When Ge3N8Si3 in No. 5 is calculated with SevenNet-0 (machine-learned potential) (remark: without LO-TO splitting), the top optical phonon is 895 cm-1. When Al2O6SrZr in No. 155 is calculated with rigid-ion Morse (force field) (remark: without LO-TO splitting), the top optical phonon is 903 cm-1. When HfO4Zr in No. 115 is calculated with DFT-PBE (remark: without LO-TO splitting), the top optical phonon is 637 cm-1. We ran MEAM (force field) on cubic CNb ((001)-plane biaxial strain: +0.8%) (remark: without LO-TO splitting) and found that its top optical phonon is 546 cm-1. Experiment gives unstrained CNb (Fm-3m) a zone-centre TO phonon of 17 THz (zone-centre optical mode, TO and LO not distinguished). When AsSbZn3 in No. 221 is calculated with SevenNet-0 (machine-learned potential) (remark: without LO-TO splitting), the top optical phonon is 300 cm-1. We ran revPBE+D3(BJ) on cubic antiperovskite Ca3OSn (remark: without LO-TO splitting) and found that its top optical phonon is 309 cm-1. When Hg2MgO3 in No. 36 is calculated with DFT-PBEsol (remark: without LO-TO splitting), the top optical phonon is 557 cm-1. We ran PET-OMAD-S+D3(BJ) (machine-learned potential) on Mo4S3Se4Te in No. 8 (remark: without LO-TO splitting) and found that its top optical phonon is 432 cm-1. We ran DFT-PBEsol on As3Ga4P in No. 38 (using the In4PAs3 cell parameters) (remark: without LO-TO splitting) and found that its top optical phonon is 246 cm-1. We ran Tersoff (force field) on α-quartz SiO2 in P3121 (+0.75% biaxial strain in the (0001) plane) (remark: without LO-TO splitting) and found that its top optical phonon is 1224 cm-1. As measured, unstrained SiO2 (P3221) has a highest zone-centre phonon of 1157 cm⁻¹ (1.5 K, infrared reflectivity fit). We ran DFT-PBEsol on MoW2 in No. 164 ((0001)-plane biaxial strain: +3%) (remark: without LO-TO splitting) and found that its top optical phonon is 205 cm-1. We ran optB88-vdW on As2Cd2Sr in No. 164 (uniaxial [1-100] strain of +1%) (remark: doubtful: the differences between the cells may be largely numerical noise or rounding; without LO-TO splitting) and found that its top optical phonon is 167 cm-1. We ran Stillinger-Weber (force field) on STeZn2 in No. 156 ((11-20)-plane biaxial strain: -1.5%) (remark: without LO-TO splitting) and found that its top optical phonon is 426 cm-1. When InNi2Sb in No. 71 (under an applied pressure of 4 GPa) is calculated with DFT-PBE (remark: without LO-TO splitting), the top optical phonon is 154 cm-1. We ran DFT-PBE on O4TaY in No. 115 (remark: without LO-TO splitting) and found that its top optical phonon is 641 cm-1. In the lab, O4TaY (M fergusonite (monoclinic)) shows a highest zone-centre phonon of 825 cm⁻¹ (Raman-active modes only, Raman spectroscopy). When CoFe3 in No. 123 is calculated with MEAM (force field) (remark: without LO-TO splitting), the top optical phonon is 294 cm-1. We ran Tersoff (force field) on Ge2Si in I-4m2 (+2% biaxial strain in the (001) plane) (remark: without LO-TO splitting) and found that its top optical phonon is 434 cm-1. When TiTaW2Mo4 in P4/mmm is calculated with DFT-PBEsol (remark: without LO-TO splitting), the top optical phonon is 297 cm-1. We ran DFT-PBE on BaBiCdF in No. 129 (uniaxial [001] strain of +2%) (remark: without LO-TO splitting) and found that its top optical phonon is 196 cm-1. We ran DFT-PBEsol on 2H-CuInO2 in P63/mmc (remark: without LO-TO splitting) and found that its top optical phonon is 714 cm-1. Experiment gives CuInO2 (3-layer polytype, R-3m) a highest zone-centre phonon of 678 cm⁻¹ (powder, Raman). We ran DFT-PBEsol on BrPbS2Sb in No. 12 (uniaxial [100] strain of +1%) (remark: without LO-TO splitting) and found that its top optical phonon is 287 cm-1. We ran DFT-PBEsol on HgSe2Zn in No. 156 (remark: without LO-TO splitting) and found that its top optical phonon is 207 cm-1. We ran PET-OMAD-S (machine-learned potential) on InAl2Sb3 in P3m1 (+1.5% uniaxial strain along [1-100]) (remark: without LO-TO splitting) and found that its top optical phonon is 313 cm-1. When Ge3Se4Sn in No. 8 is calculated with PET-OMAD-S (machine-learned potential) (remark: without LO-TO splitting), the top optical phonon is 182 cm-1. We ran CHGNet 0.3.0 (machine-learned potential) on a two-dimensional (2D) nanosheet of ClNZr (biaxially strained in plane by -2.4%) (remark: without LO-TO splitting) and found that its top optical phonon is 465 cm-1. When BrTl in No. 216 (using the TlCl cell parameters) is calculated with DFT-PBE (remark: without LO-TO splitting), the top optical phonon is 91 cm-1. When unstrained BrTl (Pm-3m) is measured, the zone-centre TO phonon is 43 cm⁻¹ (infrared reflectivity oscillator fit). When greenockite (CdS) (+2.4% equibiaxial strain in (11-20), other strain components zero) is calculated with DFT-PBEsol (remark: without LO-TO splitting), the top optical phonon is 275 cm-1. Experiment gives CdS (F-43m) a highest zone-centre phonon of 246 cm⁻¹ (film, 4.1 nm, 100 K, in situ resonant Raman). When hcp Co in No. 194 is calculated with MEAM (force field) (remark: without LO-TO splitting), the top optical phonon is 269 cm-1. We ran MACE-MPA-0 (machine-learned potential) on KLiNbO6Ta in No. 5 (remark: without LO-TO splitting) and found that its top optical phonon is 748 cm-1. We ran DFT-r2SCAN on CP2Th in No. 166 (using the ThB2C cell parameters) (remark: without LO-TO splitting) and found that its top optical phonon is 1897 cm-1. When wurtzite BeS in P63mc (at 5 GPa) is calculated with DFT-PBEsol (remark: without LO-TO splitting), the top optical phonon is 644 cm-1. When tetragonal O3PbTi in No. 99 (+3% equibiaxial strain in (001), other strain components zero) is calculated with DFT-PBEsol (remark: without LO-TO splitting), the top optical phonon is 670 cm-1. In the lab, unstrained O3PbTi (tetragonal perovskite, P4mm) shows a highest zone-centre phonon of 626.8 cm⁻¹ (ceramic, 300 K, unpolarised Raman).